Simulation summary

According to DFT (PBEsol), NbNiCuAl [P63mc] has a volume per atom of 14 Å^3/atom. At the r2SCAN meta-GGA level, LuSc3Hf2C4 [C2] shows a volume per atom of 16 Å^3/atom. According to N12, LiScSn2O6 [R3] (+1.2% [0001] uniaxial strain) has a volume per atom of 11 Å^3/atom. At the r2SCAN meta-GGA level, LaAuS3 [P2_1/m] shows a volume per atom of 25 Å^3/atom. According to r2SCAN+rVV10, SnPbBe2SeTe3 [Pm] has a volume per atom of 28 Å^3/atom. At the WC level, LaHf2Al4 [I4/mmm] shows a volume per atom of 21 Å^3/atom. At the PET-OMAD-S+D3(BJ) (machine-learned potential) level, C3IN [P2_1/m] shows a volume per atom of 19 Å^3/atom. According to optPBE-vdW, TaNbCu2Si4 [P4mm] has a volume per atom of 14 Å^3/atom. According to HSE06 hybrid DFT, Y6InBiO2 [Fm-3m] (-0.5% uniaxial strain along [110]) has a volume per atom of 22 Å^3/atom. According to HSE06 hybrid DFT, Ti2GaSn [I-4m2] has a volume per atom of 17 Å^3/atom. At the DFT (PBEsol) level, NbWC [P3m1] shows a volume per atom of 13 Å^3/atom. According to MACE-MPA-0 (machine-learned potential), Na3PS4 [Pmn21] has a volume per atom of 26 Å^3/atom. As measured, Na3PS4 (P-421c) has a volume of 21.44 Å³/atom (300 K, diffraction). According to EAM (force field), Ta2Co3Cu [R-3m] has a volume per atom of 13 Å^3/atom. According to r2SCAN meta-GGA, Pb2CaBiBr2Cl [P4/mmm] has a volume per atom of 35 Å^3/atom. According to DFT (PBEsol), MgCdZnO3 [P3m1] (+0.75% [1-100] uniaxial strain) has a volume per atom of 13 Å^3/atom. At the r2SCAN+D3(BJ) level, beta1-Cu3Al [Fm-3m] (-1.5% [111] uniaxial strain) shows a volume per atom of 12 Å^3/atom.